antifluorite magnesium silicide, [001] axis strained uniaxially by +2.4% by PET-OMAD-S (machine-learned potential) (remark: without LO-TO splitting) → highest zone-center phonon frequency 271 cm-1; vs measured: unstrained Mg2Si (Fm-3m): highest zone-centre phonon = 267 cm⁻¹ (at 300 K)